Simulation summary

Experiment gives CoAl (Pm-3m) a formation enthalpy of -26.4 kcal/mol (298 K). When B2 CoAl (Pm-3m) is calculated with DFT (PBEsol), the formation enthalpy is -0.62 eV/atom.
When BeK₄Sb₂ (#166) is calculated with SCAN (remark: doubtful: it includes the strain energy of another functional's geometry), the formation enthalpy is -0.44 eV/atom.
When ordered Mg₀.₅Zn₀.₅Se (#156) is calculated with PBEsol+D3, the formation enthalpy is -0.88 eV/atom.
When Ti₂HfC₂N (#164) is calculated with r2SCAN meta-GGA, the formation enthalpy is -1.35 eV/atom.
We ran optB88-vdW on CaAl2Ga2 (P-3m1) and found that its formation enthalpy is -0.27 eV/atom.
We ran r2SCAN meta-GGA on Hf2TiC2N (P3m1) and found that its formation enthalpy is -1.39 eV/atom.
We ran vdW-DF-C09 on SrZn2As2 (P-3m1) (remark: doubtful: it includes the strain energy of another functional's geometry) and found that its formation enthalpy is -0.66 eV/atom.
We ran r2SCAN meta-GGA on WZrN (#129) and found that its formation enthalpy is -0.23 eV/atom.
We ran rSCAN on ordered PbS₀.₅Se₀.₅ (#156) (remark: doubtful: it includes the strain energy of another functional's geometry) and found that its formation enthalpy is -0.61 eV/atom.
Experiment gives CsICl2 (R-3m) a formation enthalpy of -511 kJ/mol (powder, reaction calorimetry with aqueous silver nitrate). We ran r2SCAN meta-GGA on CsICl₂ (#166) and found that its formation enthalpy is -1.37 eV/atom.
In experiments on PdK2Br4 (P4/mmm), the formation enthalpy is -908.8 kJ/mol, or -1.346 eV/atom. When PdK₂Br₄ (#123) is calculated with rev-vdW-DF2, the formation enthalpy is -1.39 eV/atom.
When SrRh2P2 (I4/mmm) is calculated with r2SCAN meta-GGA (remark: doubtful: it includes the strain energy of another functional's geometry), the formation enthalpy is -1.04 eV/atom.
We ran revTPSS on B₂NAs (#115) and found that its formation enthalpy is 0.11 eV/atom.
When Cu₂ZnGe (#225) is calculated with MS2, the formation enthalpy is 0.06 eV/atom.
When W₂CSi (#25) is calculated with DFT-LDA, the formation enthalpy is 0.07 eV/atom.
When Ta₂TiC₃ (#139) is calculated with RPBE, the formation enthalpy is -0.77 eV/atom.
Experimentally, CaSi2 (C12, R-3m) has a formation enthalpy of -151 kJ/mol, or -0.522 eV/atom (298 K). We ran DFT (PBEsol) on CaSi₂ (#141) and found that its formation enthalpy is -0.42 eV/atom.
When NiLuBC (#129) is calculated with r2SCAN meta-GGA, the formation enthalpy is -0.68 eV/atom.
When GaLiAs (#194) is calculated with DFT (PBEsol), the formation enthalpy is -0.33 eV/atom.
We ran DFT-LDA on Zr₂HfN₃ (#139) and found that its formation enthalpy is -2.19 eV/atom.
We ran DFT (PBEsol) on LuTaS₂ (#187) and found that its formation enthalpy is -1.06 eV/atom.
We ran PW91 on Pd₃Ru (#221) (remark: doubtful: it includes the strain energy of another functional's geometry) and found that its formation enthalpy is 0.22 eV/atom.
In experiments on CdSe (hexagonal, P63mc), the formation enthalpy is -144.8 kJ/mol (298 K). We ran revTPSS on CdSe (#194) and found that its formation enthalpy is -0.47 eV/atom.
We ran PET-OMat-S (machine-learned potential) on CdHgSe2 (P3m1) and found that its formation enthalpy is -0.41 eV/atom.
When TiHf₂C₃ (#164) is calculated with DFT (PBE), the formation enthalpy is -0.91 eV/atom.
We ran r2SCAN meta-GGA on AlW₂N (#194) and found that its formation enthalpy is -0.06 eV/atom.
When TaRhW2 (P4/mmm) is calculated with DFT-LDA, the formation enthalpy is 0.03 eV/atom.
When YScN₂ (#129) is calculated with rVV10 (remark: doubtful: it includes the strain energy of another functional's geometry), the formation enthalpy is -1.89 eV/atom.
When YP₆ (#221) is calculated with DFT (PBEsol), the formation enthalpy is 0.86 eV/atom.
We ran DFT (PBE) on B2 MoTa and found that its formation enthalpy is -0.18 eV/atom.
When In2BP2As (I-4m2) is calculated with vdW-DF-C09, the formation enthalpy is 0.10 eV/atom.
When Al₂CuNi (#187) is calculated with DFT (PBEsol), the formation enthalpy is -0.31 eV/atom.